1. TiSn₂Se₆ (space group R-3, no. 148), -1% equibiaxial strain in (0001): PBE+D3(BJ) strain normal to the (0001) plane 1.290 %
2. MnPS₃ (space group C2/m, no. 12): rev-vdW-DF2 (remark: not the ground state) lattice constant a 6.018 Å, lattice constant b 10.42 Å, lattice constant c 6.710 Å, density 3.010 g/cm³, mean distance to the nearest neighbour 2.154 Å, β of the conventional cell 107.3 ° [experiment: a = 6.077, b = 10.55, c = 6.805 Å (monoclinic layered, powder XRD, on the paper's own axes)]
3. L12 Au₃Ni: GGA-PBEsol lattice constant a 3.971 Å, density 17.23 g/cm³, mean distance to the nearest neighbour 2.808 Å, shortest distance from Au to its first shell of neighbours 2.808 Å, longest distance from Au to its first shell of neighbours 2.808 Å
4. InScO₃ (space group P6₃/mmc, no. 194), in the InGaO₃ lattice: PET-OMat-S (machine-learned potential) (remark: without LO-TO splitting) highest zone-center phonon frequency 729 cm⁻¹
5. Ca₃CSe (space group Pm-3m, no. 221), in the Ca₃CTe lattice: PET-OMat-S (machine-learned potential) lowest optical phonon at the zone centre (negative if imaginary) -56.41 cm⁻¹
6. WRe (space group P3m1, no. 156), at a pressure of 16 GPa: EAM (force field) volume 13.9 Å³ per atom
7. Sn₂GeTe₃ (space group P-3m1, no. 164), [1-100] axis strained uniaxially by +1.2%: PET-OMAD-S (machine-learned potential) volume 29.2 Å³ per atom
8. tetragonal ZrO₂, at a pressure of 4 GPa: HSE06@PBE calculated smallest direct gap 6.166 eV [experiment: ZrO2 (tetragonal, P42/nmc): smallest direct gap 5.87 eV (film, nanostructure, 5 nm layers in Al2O3 nanolaminate, Al2O3 absorption subtracted, optical transmission and reflection)]
9. WMo2N3 (space group C2/m), +4.5% shear strain between [001] and [010]: MACE-MPA-0 (machine-learned potential) energy relative to the unstrained cell 12.66 meV/atom, shear stress 9.003 GPa
10. NaBiO₂ (space group C2/c, no. 15): HSE06@PBE calculated smallest direct gap 2.010 eV
11. HfTiTaN₃ (space group P-3m1, no. 164), -1.5% equibiaxial strain in (0001): CHGNet 0.3.0 (machine-learned potential) volume 10.6 Å³ per atom
12. PbSnO₂ (space group P4mm, no. 99), +1.2% equibiaxial strain in (001): rev-vdW-DF2 strain normal to the (001) plane -1.405 %